Within r2SCAN meta-GGA, Cs₂RbAu₃ (P-3m1) is found to have a volume per atom of 37.6 Å3/atom.

Within r2SCAN meta-GGA, NaNbNi₂Sb₂ (I-42d) is found to have a D_calc of 7.18 g/cm3, a ΔE vs. competing phases of 11 meV per atom and an E_coh per atom of 4.04 eV/atom.

NaLa₂OsO₆ (P2₁/c) was studied in r2SCAN meta-GGA, where its volume per atom equals 13.5 Å3/atom. Experimentally, it has a volume of 13.38 Å³/atom (294 K, diffraction).

Within DFT (PBE), ScGe (scandium monogermanide) (Pm-3m) is found to have a total magnetic moment per atom of 0.00 μB per atom.

Within r2SCAN meta-GGA, Sr₆NiZnSn (Immm) is found to have an E_form of -0.22 eV/atom.

LaIrCuGe₂ (P4/nmm) was studied in DFT (PBE), where its compression modulus equals 114 GPa.

LaMg₄Cu (P-62m) was studied in r2SCAN meta-GGA, where its volume per atom equals 23.3 Å3/atom.

NaTl₄O₂I (C2/c) was studied in r2SCAN+rVV10, where its E_form equals -0.82 eV/atom.